First-principles data

Sc3RuLi2 [P4/mmm, #123] was studied in DFT-r2SCAN, where its average volume per atom equals 20.8 Å³/atom.
GeS2 [Fdd2, #43] (-0.8% uniaxial deformation along [010]) was studied in PET-OMAD-S (machine-learned potential), where its average volume per atom equals 27.2 Å³/atom. When unstrained GeS2 (Fdd2) is measured, the volume is 24.82 Å³/atom (diffraction).
Ta10AgAu [C2/m, #12] was studied in EAM (force field) (remark: doubtful: it relaxed to a cell whose proportions differ from the given one's by over 8%), where its average volume per atom equals 18.2 Å³/atom.
Within DFT-PBEsol, SrCd2As2O8 [R-3, #148] is found to have an average volume per atom of 12.7 Å³/atom.
Cd6S3Se2Te [P-4m2, #115] was studied in DFT-r2SCAN, where its average volume per atom equals 28.0 Å³/atom.
Within DFT (LDA), ZrTe [I41md, #109] is found to have an average volume per atom of 23.2 Å³/atom. Measurements on ZrTe (P-6m2) find a volume of 23.63 Å³/atom (diffraction).
Within DFT-PBEsol, Nb2FePtSn2 [I-42d, #122] is found to have an average volume per atom of 18.6 Å³/atom.
Within SevenNet-l3i5+D3(BJ) (machine-learned potential), La2CCl2 [P-3m1] is found to have an average volume per atom of 25.3 Å³/atom.